With r2SCAN, we obtain for LaNi3Pt2 (#65) a ρ of 12.31 g/cc, an energy relative to competing phases of -17 meV atom⁻¹, an E_coh of 5.48 eV atom⁻¹ and an electronic DOS g(E_F) of 0.64 per eV per atom. Calculations on Ca3Mg2Si2B12 (#139) with r2SCAN yield a compression modulus of 116 GPa. With r2SCAN, we obtain for LiY4MgCo4 (#127) a ρ of 4.97 g/cc, an E_coh of 3.87 eV atom⁻¹ and an electronic DOS g(E_F) of 0.452 per eV per atom. With HSE06+D3, we obtain for LaHBr2 (#194) a formation energy from the elements of -1.81 eV atom⁻¹. With r2SCAN, we obtain for Rb2InGaH4 (Pmma) (gap: HSE06, wavelength: 589, thickness: 500) a theoretical E_P at the smallest direct gap of 0.45 eV. With r2SCAN, we obtain for GdB3O6 (#4) a cell volume per atom of 8.5 Å³/atom. Experimentally, GdB3O6 (C2/c) has a volume of 9.81 Å³/atom (diffraction). Calculations on PbPt2I6 (#12) with HSE06 yield a theoretical minimum direct band gap of 2.08 eV. Calculations on Ba2Si6P6S5 (C2) with HSE06 yield a theoretical VBM–CBM gap of 1.64 eV.